Calculated properties

Compound & Space group & System & Functional & Remark & Result & observed \\
\hline
Bi2O2S & Pnnm & -0.5% uniaxial strain along [001] & RS-DDH & - & computed E$_g$ 1.51 eV & - \\
Sc2HfVO & P4/mmm & - & DFT-PBEsol & not the ground state & DOS within ~0.2 eV of E$_F$ 0.923 states/eV per atom; spin polarisation near the Fermi level -21.05 %; VRH shear modulus G 67.80 GPa; Young's modulus (Voigt–Reuss–Hill average) 171.6 GPa; stiffness matrix element C11 184.3 GPa; stiffness matrix element C12 94.87 GPa & - \\
Ta2O5 & Pmmn & +3% uniaxial strain along [010] & DFT (r2SCAN) & - & average volume per atom 13.9 Å3/atom & unstrained Ta2O5 (Pmmm): volume 12.73 Å³/atom (diffraction) \\
SrLaAgSeTe2 & Cmcm & - & DFT (r2SCAN) & without LO-TO splitting & highest Γ-point phonon frequency 151 1/cm & - \\
CoV$_3$Hf$_2$ & R$\bar{3}$m, No. 166 & [11$\bar{2}$0] axis strained uniaxially by -1% & SevenNet-0 (machine-learned potential) & - & lowest zone-center optical phonon frequency (negative if imaginary) 49.43 1/cm & - \\
RhMo$_2$Nb$_2$Ta & I4mm, No. 107 & - & DFT (r2SCAN) & - & unit-cell edge length a 4.553 Å; lattice parameter c 19.06 Å; ρ$_{calc}$ 11.12 g/cm³; mean nearest-neighbor separation 2.750 Å; shortest bond length from Nb to its first coordination sphere 2.728 Å; longest center-to-vertex distance in the Nb coordination polyhedron 3.243 Å & - \\
NiIrMnV & Pmmm, No. 47 & [100] axis strained uniaxially by +2% & MACE-MPA-0 (machine-learned potential) & - & lowest zone-center optical phonon frequency (negative if imaginary) 145.6 1/cm & - \\
SrGeSSe & P4/mmm & - & WC & - & average volume per atom 24.8 Å3/atom & - \\
V2Fe & Fddd & - & DFT-PBEsol & - & ρ$_{calc}$ 7.299 g/cm³; mean nearest-neighbor separation 2.380 Å; unit-cell edge length a 4.927 Å; unit cell dimension b 7.272 Å; lattice parameter c 8.012 Å; average V-site bond length (12 nearest neighbors) 2.627 Å & - \\
SbP$_3$S$_2$Se$_4$ & Cm, No. 8 & - & r²SCAN+D3(BJ) & - & average volume per atom 23.2 Å3/atom & - \\
ordered Ba$_{0.5}$Sr$_{1.5}$MgSb$_2$ & Cm, No. 8 & - & DFT (r2SCAN) & - & unit-cell edge length a 17.76 Å; unit cell dimension b 4.796 Å; lattice parameter c 8.362 Å; ρ$_{calc}$ 4.363 g/cm³; mean nearest-neighbor separation 3.069 Å; angle β between the conventional lattice vectors a and c 90.47 degrees & - \\
ordered Sc$_{0.5}$Al$_{0.5}$N & I4$_1$/amd, No. 141 & (110) in-plane biaxial strain of -4.5% & hybrid DFT (HSE06) & - & computed minimum vertical band gap 1.622 eV; ΔE vs. the undeformed cell 79.96 meV atom⁻¹; mean in-plane normal stress in the tension-positive convention -30.34 GPa & - \\
BeO2 & Pa-3 & +2% biaxial strain in the (001) plane, other dimensions held & rMS-RPBEl & - & ΔE vs. the undeformed cell 6.261 meV atom⁻¹; mean in-plane normal stress in the tension-positive convention 7.915 GPa & - \\
Lu$_4$Te$_3$SeS$_3$ & C2, No. 5 & - & DFT (r2SCAN) & - & computed minimum vertical band gap 1.673 eV & - \\
SnAl$_2$ZnAs$_4$ & I$\bar{4}$2m, No. 121 & - & DFT (r2SCAN) & - & average volume per atom 24.0 Å3/atom & - \\
PNS & I212121 & - & DFT-PBEsol & without LO-TO splitting & highest Γ-point phonon frequency 1101 1/cm & - \\